compound	symmetry	system	theory	remark	result	measured
ordered Hg0.25Zn0.75Se	P-43m, No. 215	lattice parameters set to HgZn3S4 values	r2SCAN meta-GGA	-	direction-averaged optical dielectric constant 7.168; orientationally averaged refractive index in the long-wavelength limit 2.677; signed birefringence (n_ε − n_ω) 0.000	-
Rb2LaBiSe4	P2/m	-	r2SCAN meta-GGA	-	direction-averaged optical dielectric constant 6.053; orientationally averaged refractive index in the long-wavelength limit 2.460	-
Sr2SI2	R-3m	-	rVV10	-	elastic stiffness coefficient c13 13.06 GPa; elastic stiffness coefficient c33 31.85 GPa; elastic stiffness coefficient c44 9.50 GPa; VRH Poisson's ratio 0.272	-
KBiSe2	R3m	at 3 GPa	HSE06 hybrid DFT	-	theoretical smallest valence-to-conduction band gap at the same k-point 2.079 eV	KBiSe2 (alloy, Fm-3m) at ambient pressure: band gap 0.84 eV (diffuse reflectance)
Ti4RuAlC2	P-6m2, No. 187	-	HSE06 hybrid DFT	-	heat of formation -0.77 eV atom⁻¹	-
V4CuZn	P4/mmm, No. 123	-	DFT-LDA	-	near-Fermi-level density of states (DOS, window half-width ≈ 0.2 eV) 0.879 states/eV per atom	-
RbCdIrCl6	P312, No. 149	-	HISS	-	cell volume per atom 29.9 Å^3/atom	-
ordered Si0.5Sn0.5	P-6m2, No. 187	-	DFT (PBEsol)	-	minimum optical phonon frequency ω_min at the Γ point (imaginary modes negative) 43.26 cm-1; average lattice thermal conductivity at 300 K 48.86 W m-1 K-1; lattice thermal conductivity perpendicular to the c axis at 300 K 53.91 W m-1 K-1; phonon thermal conductivity along the c-axis at 300 K 38.75 W m-1 K-1; isotopically pure lattice thermal conductivity κ_pure at 300 K, averaged over x, y and z 56.10 W m-1 K-1	-
ilmenite-type TiMnO3	-	-	DFT (PBEsol)	not the ground state	cell volume per atom 10.5 Å^3/atom	volume 10.89 Å³/atom (diffraction)
GaSb3As4	P-3m1	-	r2SCAN meta-GGA	-	heat of formation 0.13 eV atom⁻¹	-
BeCdZn2O4	R3m, No. 160	-	DFT (PBEsol)	-	hole effective mass (harmonic mean over directions) 0.490 m0	-
BaMg2AgSi	I4mm, No. 107	-	PET-OMAD-S (machine-learned potential)	-	minimum optical phonon frequency ω_min at the Γ point (imaginary modes negative) 88.85 cm-1	-